Calculated properties

When RbTaSCl4 (space group C2, No. 5) ((010) biaxial strain, ε = -1%) is calculated with PET-OMAD-S (machine-learned potential), the volume is 26.7 Å³/atom.
When Ti2RhCuAl2 (space group P-6m2, No. 187) is calculated with PBEsol, the volume is 14.4 Å³/atom.
When Au3Sn6BiSb2 (space group C2/m, No. 12) (uniaxial strain ∥ [001]: -1.5%) is calculated with HISS, the volume is 25.6 Å³/atom.
When BaScLiSSe2 (space group Cmcm, No. 63) ((100) biaxial strain, ε = +1%) is calculated with PET-MAD-S 1.6 (machine-learned potential), the volume is 23.9 Å³/atom.
When Ir3Ga2Al (space group P4/mmm) is calculated with PBEsol, the volume is 13.6 Å³/atom.
We ran PBE0 on Cs2ThBr5I (space group I4mm, No. 107) (uniaxial strain ∥ [100]: -1.6%) and found that its volume is 43.7 Å³/atom.
When elpasolite Rb2NaAlF6 (space group Fm-3m, No. 225) is calculated with PBEsol, the volume is 14.3 Å³/atom.
We ran PBEsol on ordered MgSn0.5Ge0.5N2 (space group Pmn2_1, No. 31) (uniaxial strain ∥ [100]: -1.5%) and found that its volume is 12.7 Å³/atom.
We ran PET-OMat-S (machine-learned potential) on Al5InAs6 (space group P-31m) (-3% uniaxial strain along [1-100]) and found that its volume is 19.4 Å³/atom.
When Ag2TlBiCl6 (space group R3) (+3% biaxial strain in the (0001) plane) is calculated with vdW-DF3-opt1, the volume is 27.2 Å³/atom.
When Ga3AlBAs5 (space group R3m, No. 160) is calculated with r2SCAN, the volume is 21.0 Å³/atom.
When ZrRuCuZn (space group Pmmm, No. 47) is calculated with r²SCAN+rVV10, the volume is 14.9 Å³/atom.
When AlGaNAs (space group Pmc2_1, No. 26) is calculated with PBEsol, the volume is 15.9 Å³/atom.
When CdB2GeO6 (space group R-3, No. 148) is calculated with LDA, the volume is 9.4 Å³/atom.
We ran PBEsol on zinc-blende SiGe (space group F-43m) (+1% biaxial strain in the (111) plane) and found that its volume is 21.6 Å³/atom.
In the lab, unstrained Mg2GeO4 (Fd-3m) shows a volume of 10.01 Å³/atom (diffraction). When Mg2GeO4 (space group Fd-3m, No. 227) (uniaxial strain ∥ [001]: +2.4%) is calculated with r2SCAN, the volume is 10.1 Å³/atom.
When LuNiCuZn (space group R3m, No. 160) is calculated with BEEF-vdW, the volume is 16.7 Å³/atom.
When HfPdAgAl (space group F-43m) (at 5 GPa) is calculated with HSE06, the volume is 16.5 Å³/atom.
When NaSr2LaSe4 (space group P2/m) is calculated with LDA, the volume is 27.7 Å³/atom.
When CuNiP (space group F-43m, No. 216) is calculated with WC, the volume is 12.4 Å³/atom.
Experiment gives unstrained LiNbO3 (R3c) a volume of 10.62 Å³/atom (293 K, diffraction). When rhombohedral LiNbO3 (space group R3c, No. 161) ((11-20) biaxial strain, ε = +0.5%) is calculated with HSE06, the volume is 10.6 Å³/atom.
When RbLi2VO4 (space group I-42m) is calculated with PET-MAD-S 1.6 (machine-learned potential), the volume is 13.3 Å³/atom.
We ran PBEsol on Li3AgIn2Cl6 (space group C2, No. 5) and found that its volume is 22.3 Å³/atom.
We ran PBEsol on ordered TiRhAs0.5P0.5 (space group P-4m2, No. 115) and found that its volume is 15.9 Å³/atom.
We ran MACE-MPA-0 (machine-learned potential) on CuCo2Ni2 (space group C2/m, No. 12) and found that its volume is 11.1 Å³/atom.
When unstrained NbO (Pm-3m) is measured, the volume is 12.44 Å³/atom (diffraction). We ran PET-MAD-S 1.6 (machine-learned potential) on NbO (space group Pm-3m, No. 221) (uniaxial strain ∥ [111]: -0.5%) and found that its volume is 12.6 Å³/atom.
When elpasolite Cs2NaLuBr6 (space group Fm-3m) is calculated with N12, the volume is 35.8 Å³/atom.
We ran HISS on ordered In0.75Al0.25As0.5P0.5 (space group Pmm2, No. 25) and found that its volume is 25.1 Å³/atom.
We ran r2SCAN on CdSn2Se2Te (space group P3m1, No. 156) ((0001) biaxial strain, ε = +3%) and found that its volume is 28.2 Å³/atom.
We ran optPBE-vdW on BaPt2Zn2 (space group I4/mmm, No. 139) and found that its volume is 21.8 Å³/atom.
When Sr4Ir4TlCdSi2 (space group I4mm) is calculated with vdW-DF3-opt1, the volume is 23.6 Å³/atom.
We ran SCAN on PbCd2Se3 (space group Imm2, No. 44) and found that its volume is 31.8 Å³/atom.